Computed values

We ran DFT-PBE on ordered CdSn0.5Si0.25Ge0.25O3 [R-3, rhombohedral] and found that its formation energy from the elements is -1.5 eV atom⁻¹. When FeCaOS [Pmmm, orthorhombic] is calculated with DFT-PBE, the formation energy from the elements is -1.3 eV atom⁻¹. When Sn2ScKO6 [P4/mmm, tetragonal] is calculated with SevenNet-l3i5 (machine-learned potential), the formation energy from the elements is -1.8 eV atom⁻¹. We ran DFT (r2SCAN) on ordered NiGe0.25Si0.75 [R3, rhombohedral] and found that its formation energy from the elements is -0.3 eV atom⁻¹. We ran DFT (LDA) on Ca2FeCoO6 [Fm-3m] and found that its formation energy from the elements is -2.2 eV atom⁻¹. We ran vdW-DF2 on RuIr3O8 [R-3] and found that its formation energy from the elements is -1.1 eV atom⁻¹. We ran rev-vdW-DF2 on Al6Se5S [Cm, monoclinic] and found that its formation energy from the elements is -0.8 eV atom⁻¹. When BaC2 [P6/mmm] is calculated with PET-MAD-S 1.6 (machine-learned potential), the formation energy from the elements is 1.1 eV atom⁻¹. Experimentally, BaC2 (I4/mmm) has a formation enthalpy of -17.7 kcal/mol (298 K). When GaTlCs2Cl3F3 [R3m, rhombohedral] is calculated with DFT-PBE, the formation energy from the elements is -1.8 eV atom⁻¹. When ZrHfO3Se [Pmm2, orthorhombic] is calculated with DFT-PBE (remark: doubtful: it relaxed to a cell whose proportions differ from the given one's by over 8%), the formation energy from the elements is -2.7 eV atom⁻¹. When SnZn4Se4Te [R3m, rhombohedral] is calculated with PET-OMat-S (machine-learned potential), the formation energy from the elements is -0.4 eV atom⁻¹. When Au2AgSn [P-6m2] is calculated with DFT-PBEsol, the formation energy from the elements is 0.0 eV atom⁻¹. When Ga2NAs [Pmn2_1, orthorhombic] is calculated with DFT (r2SCAN), the formation energy from the elements is -0.3 eV atom⁻¹. When ordered Sn0.25Si0.25Ge0.5 [Pmm2, orthorhombic] is calculated with DFT (LDA), the formation energy from the elements is 0.2 eV atom⁻¹. When cubic BZO [Pm-3m, cubic] is calculated with SevenNet-l3i5 (machine-learned potential), the formation energy from the elements is -3.2 eV atom⁻¹. Experimentally, BaZrO3 (Pm-3m) has a formation enthalpy of -1780 kJ/mol (298 K, Barin's thermochemical tables). We ran r2SCAN+D3(BJ) on ordered Ge1.5Si1.5N4 [Cc, monoclinic] (remark: doubtful: it includes the strain energy of another functional's geometry) and found that its formation energy from the elements is -0.7 eV atom⁻¹. We ran MS2 on GePbCSn [P3m1] (remark: doubtful: it includes the strain energy of another functional's geometry) and found that its formation energy from the elements is 0.8 eV atom⁻¹. We ran DFT-PBEsol on Cu2NBr [C2, monoclinic] and found that its formation energy from the elements is 0.2 eV atom⁻¹. When ordered SnSe0.5Te0.5 [R-3m, rhombohedral] is calculated with DFT-PBE, the formation energy from the elements is -0.3 eV atom⁻¹. When TiTa6SiC4 [P-6m2, hexagonal] is calculated with DFT-PBE, the formation energy from the elements is -0.5 eV atom⁻¹. We ran MACE-MPA-0 (machine-learned potential) on MoNbN2 [P4/mmm] and found that its formation energy from the elements is -0.5 eV atom⁻¹. When ordered RuGe0.25Si0.75 [R3, rhombohedral] is calculated with vdW-DF-C09 (remark: doubtful: it includes the strain energy of another functional's geometry), the formation energy from the elements is -0.5 eV atom⁻¹. We ran DFT-PBEsol on GaAlSe3 [Cm] and found that its formation energy from the elements is -0.6 eV atom⁻¹. We ran PBE+U on MnMgK2F6 [P4/mmm, tetragonal] and found that its formation energy from the elements is -3.3 eV atom⁻¹.